Simulation summary

PBEsol predicts that Al (aluminum) has a density of states within about 0.4 eV of the Fermi energy of 0.399 states/eV per atom, a modulus of rigidity (Hill average) of 35.68 GPa, an isotropic Young's modulus in the Voigt–Reuss–Hill (VRH) scheme of 93.51 GPa, a stiffness matrix element C11 of 126.5 GPa, a stiffness matrix element C12 of 60.00 GPa and a stiffness matrix element C44 of 37.42 GPa. Measurements on it find a shear modulus of 27 GPa (fcc), a Young's modulus of 68.9 GPa (fcc), a C11 of 106.8 GPa (single crystal, 300 K), a C12 of 60.4 GPa (at room temperature, on a single crystal) and a C44 of 28.5 GPa (fcc).
PBE predicts that AlB2-type yttrium diboride has a density of states within about 0.4 eV of the Fermi energy of 0.333 states/eV per atom.
PBEsol gives Si4GeC3 (P-43m) (remark: doubtful) a density of states within about 0.4 eV of the Fermi energy of 0.127 states/eV per atom.
WC gives rock-salt titanium monocarbide a density of states within about 0.4 eV of the Fermi energy of 0.163 states/eV per atom.